DFT results

Ti₂RuHfO₈ (P2, No. 3), using the HfZrTi₂O₈ cell parameters / DFT (PBE) (remark: doubtful: the average over energy may be far from the value at the Fermi level itself, and can even change the other way) / spin polarisation near the Fermi level: -82.37 %
MgCdZn2O4 (P3m1) / DFT (PBEsol) (remark: without LO-TO splitting) / highest zone-center phonon frequency: 584 cm⁻¹
alpha-MoCl3 (C2/m), -1.2% biaxial strain in the (001) plane / HSE06@PBE / largest spin moment on one atom: 1.487 μB
KSbSe₂ (P2/c, No. 13), (100) biaxial strain, ε = -1.5% / DFT (PBE) / computed band gap: 1.09 eV
Lu6ZnInC2 (P4/mmm) / DFT (PBEsol) / density of states within about 0.2 eV of the Fermi level: 0.693 states/eV per atom
Al₅Ta (P6₃22, No. 182) / DFT (PBE) / formation energy: -0.17 eV per atom
V2WC3 (P-62c) / PET-OMAD-S (machine-learned potential) / volume: 9.4 Å³ per atom
zinc blende magnesium monosulfide / DFT (PBEsol) / hole mass (harmonic mean over directions): 0.662 m_e
Cd₂AsCl (P3m1, No. 156) / DFT (PBE) (remark: without LO-TO splitting) / highest zone-center phonon frequency: 199 cm⁻¹
Bi2SbFe3O9 (C2/m) / r2SCAN meta-GGA / net magnetic moment: 0.00 μB per atom
Zn₂EuCSe (P3m1, No. 156), (0001) biaxial strain, ε = -2% / DFT (PBE) / lattice constant a: 3.786 Å / lattice constant c: 7.165 Å / density: 6.979 g/cm³ / mean distance to the nearest neighbour: 2.322 Å / shortest distance from Zn to its first shell of neighbours: 2.070 Å / longest distance from Zn to its first shell of neighbours: 2.223 Å
Na2MgSiO4 (C2221), on the lattice of Na2CdSiO4 / r2SCAN meta-GGA / mean distance to the nearest neighbour: 1.884 Å / mean distance from the Mg site to its 4 nearest neighbours: 1.992 Å
AgCuS (Cmcm), at 20 GPa / DFT-LDA / volume: 12.9 Å³ per atom [experiment: AgCuS (Cmcm) at ambient pressure: volume 18.00 Å³/atom (diffraction)]
Li5Cl4Br (Immm), at 10 GPa / PBE0@PBE / computed smallest direct gap: 8.286 eV
AlGa₂As₂P (I4̄m2, No. 119) / PBE+D3 / formation energy: -0.44 eV per atom
CdY₂P₂Br₂ (R3m, No. 160), (0001) biaxial strain, ε = -0.75% / HSE06 hybrid DFT / computed smallest direct gap: 1.230 eV
WNbCuAl5 (P4/mmm) / DFT (PBE) / density: 6.438 g/cm³ / mean distance to the nearest neighbour: 2.689 Å / lattice constant a: 3.803 Å / lattice constant c: 8.477 Å / mean distance from the Nb site to its 12 nearest neighbours: 2.773 Å
NbTaLiAgO₆ (R3, No. 146) / SevenNet-l3i5+D3(BJ) (machine-learned potential) / formation energy: -2.21 eV per atom
AlBNP (P3m1, No. 156), (0001) biaxial strain, ε = -2% / DFT (PBE) / mean electron effective mass: 0.42 electron masses
Al₂GaP₃ (I4̄m2, No. 119) / DFT (PBEsol) / elastic constant C33: 129.8 GPa / elastic constant C44: 61.53 GPa
CuAu₂Pd₂Co (Pm, No. 6), (001) biaxial strain, ε = +2% / PET-OMat-S (machine-learned potential) / volume: 15.5 Å³ per atom
PdCuAgCo (P3m1, No. 156) / DFT (PBEsol) / net magnetic moment: 0.49 μB per atom
lithium iron(II) phosphate (I4̄, No. 82), ferromagnetic order / DFT (PBEsol) / lattice constant a: 4.309 Å / lattice constant c: 8.994 Å / density: 3.138 g/cm³ / mean distance to the nearest neighbour: 1.675 Å [experiment: LiFePO4 (olivine, Pnma): density 3.6 g/cm³ (theoretical (X-ray) density)]
TaZrC₂ (P4/mmm, No. 123), (001) biaxial strain, ε = +0.8% / DFT (PBE) / volume: 12.2 Å³ per atom